Calculated properties

trigonal HfPb5C3Ge3 (space group #156)
functional: PET-OMat-S (machine-learned potential)
atomic volume: 24.0 Å3/atom

trigonal Cr3RuCN3 (space group #156)
functional: PET-OMat-S (machine-learned potential)
atomic volume: 8.7 Å3/atom

CrCl3 (chromium(III) chloride), atomically thin sheet, isotropic in-plane strain of +1.5%
functional: DFT-PBEsol
mean nearest-neighbour (NN) spacing: 2.332 Å
separation of the outermost nuclei along the surface normal: 2.619 Å
distance from chlorine to the closest atom in its first coordination shell: 2.332 Å
maximum first-shell Cl–neighbour separation r_max: 2.332 Å

trigonal PtBi2 (platinum dibismuthide) (space group #164), C2/m starting geometry
functional: DFT-PBEsol
electronic DOS in a window of about ±0.2 eV centered on the Fermi energy: 0.631 states/eV per atom

Cu2SeTe (space group P-6m2), -0.8% uniaxial strain along [0001]
functional: DFT-PBEsol
atomic volume: 18.0 Å3/atom

rhombohedral TiMo4 (space group #166), 4 GPa
functional: PW91
electronic DOS in a window of about ±0.2 eV centered on the Fermi energy: 0.895 states/eV per atom

monoclinic PdPt2NiSi4 (space group #6), using the CoPt2NiSi4 cell parameters
functional: DFT (LDA)
calculated VBM–CBM gap: 0.00 eV

InSbSTe2, atomically thin sheet, using the BiSbSTe2 cell parameters
functional: HSE03
calculated VBM–CBM gap: 0.88 eV

corundum-type indium oxide, (0001) plane strained biaxially by +2%, remaining dimensions unchanged
functional: PBE0@PBE
calculated VBM–CBM gap: 2.77 eV
lab value: unstrained In2O3 (corundum (α), R-3c): optical gap 3.7 eV

hexagonal HfMoN2 (space group #187), under biaxial strain of +2% in the (0001) plane
functional: DFT-r2SCAN
remark: without LO-TO splitting
top zone-centre optical mode: 510 1/cm

monoclinic SnGeSi2O8 (space group #6), 7.5 GPa
functional: B3LYP
calculated direct gap E_g,dir: 4.541 eV

tetragonal Co2ZrSi2 (space group #139), +2.25% shear, axes [100] and [001]
functional: DFT-PBEsol
calculated VBM–CBM gap: 0.00 eV

cubic HfSi2 (hafnium disilicide) (space group #225)
functional: DFT-PBEsol
electronic DOS in a window of about ±0.2 eV centered on the Fermi energy: 0.691 states/eV per atom
Fermi velocity averaged over the Fermi surface: 4.619 10⁵ m/s
energy per atom referenced to the Cmcm structure: 865.2 meV/atom

trigonal SrMn2As2 (space group #164), (0001) plane strained biaxially by +2%, remaining dimensions unchanged
functional: DFT (LDA)
remark: not the ground state
electronic DOS in a window of about ±0.2 eV centered on the Fermi energy: 0.847 states/eV per atom
spin polarization around the Fermi energy: -10.25 %
largest local magnetic moment (spin contribution): 2.309 μ_B
lab value: unstrained SrMn2As2 (trigonal CaAl2Si2-type, P-3m1): ordered moment 3.6 μB (for Mn, neutron diffraction)

rhombohedral CrMoN2 (space group #166), using the TiMoN2 cell parameters
functional: AM05
electronic DOS in a window of about ±0.2 eV centered on the Fermi energy: 0.649 states/eV per atom
Fermi velocity averaged over the Fermi surface: 3.587 10⁵ m/s
spin polarization around the Fermi energy: 38.34 %
largest local magnetic moment (spin contribution): 2.616 μ_B

Ta2MoC3 (space group I4/mmm)
functional: PET-OMat-S (machine-learned potential)
VRH shear modulus G: 183.4 GPa
Hill-averaged Young's modulus: 458.8 GPa
c11: 575.4 GPa
c12: 233.2 GPa
c13: 138.3 GPa
c33: 590.9 GPa

orthorhombic PdNiSi2 (space group #25)
functional: DFT-r2SCAN
remark: doubtful: it includes the strain energy of another functional's geometry
heat of formation: -0.40 eV per atom

GeSi4C5 (space group R3m), on the lattice of SnSi4C5
functional: GFN1-xTB (tight binding)
electron band mass: 0.64 mₑ

cubic Pt2CuHg (space group #225)
functional: DFT-r2SCAN
remark: doubtful: it includes the strain energy of another functional's geometry
heat of formation: -0.01 eV per atom

trigonal TiO2 (titanium dioxide) (space group #154), under biaxial strain of -1.2% in the (11-20) plane
functional: DFT-PBEsol
strain along the (11-20) plane normal: -0.608 %

orthorhombic W3ReO12 (space group #25)
functional: DFT-PBEsol
density ρ: 7.067 g/cm³
mean nearest-neighbour (NN) spacing: 1.825 Å
unit-cell parameter a: 5.324 Å
lattice constant b: 10.65 Å
unit cell dimension c: 3.852 Å
average Re-site bond length (5 nearest neighbors): 1.841 Å

hexagonal NbC (niobium carbide) (space group #186), 10 GPa
functional: DFT-r2SCAN
remark: doubtful: it includes the strain energy of another functional's geometry
enthalpy difference with respect to the zincblende (ZB) structure: -77.72 meV/atom

K2BiCPO7 (space group P21/m), +4.5% uniaxial strain along [100]
functional: DFT-PBEsol
unit-cell parameter a: 6.117 Å
lattice constant b: 7.057 Å
unit cell dimension c: 9.632 Å
density ρ: 3.533 g/cm³
mean nearest-neighbour (NN) spacing: 1.699 Å
distance from carbon to the closest atom in its first coordination shell: 1.249 Å

tetragonal CoAl5 (space group #123)
functional: MACE-MPA-0 (machine-learned potential)
c44: 31.45 GPa
Poisson's ratio from the Hill-averaged bulk and shear moduli: 0.330
longitudinal acoustic velocity (polycrystalline average): 6.398 km/s
transverse wave speed c_T in a polycrystalline solid: 3.223 km/s
Debye temperature Θ_D from the average sound velocity: 438.8 K

monoclinic ordered Zr0.5Ti0.5Si2 (space group #12), under biaxial strain of +0.5% in the (010) plane
functional: DFT-r2SCAN
atomic volume: 15.6 Å3/atom

monoclinic Co5Pd3 (space group #6)
functional: DFT-PBEsol
net magnetic moment μ: 1.20 Bohr magnetons per atom

rhombohedral ordered Mg0.75Zn0.25O (space group #166), under uniaxial strain of +1% in the [11-20] direction, other dimensions fixed
functional: DFT-r2SCAN
strain energy E_s: 0.990 meV/atom
tension-positive uniaxial stress: 3.324 GPa

trigonal Cu2ScAlO4 (space group #164), using the Cu2GaAlO4 cell parameters
functional: DFT-PBEsol
calculated direct gap E_g,dir: 1.936 eV

cubic RuCu2Al (space group #216)
functional: SevenNet-0 (machine-learned potential)
heat of formation: -0.15 eV per atom

β-titanium
functional: DFT-PBE
atomic volume: 17.2 Å3/atom
lab value: volume 17.68 Å³/atom (298 K, diffraction)

TiVFe2 (space group P4/mmm)
functional: LAK
remark: doubtful
net magnetic moment μ: 0.27 Bohr magnetons per atom

rhombohedral BAlNP (space group #160), under biaxial strain of +2% in the (0001) plane
functional: DFT-PBEsol
strain along the (0001) plane normal: -0.590 %